[PBE0@PBE] ZnI2O6 (P2_1), (001) in-plane biaxial strain of -1.5%: calculated band gap = 5.46 eV [experiment: unstrained ZnI2O6 (P21): optical gap 3.9 eV (at room temperature, by optical absorption)]
[GW (G0W0@PBE)] HgF2 (Fm-3m): calculated band gap = 2.65 eV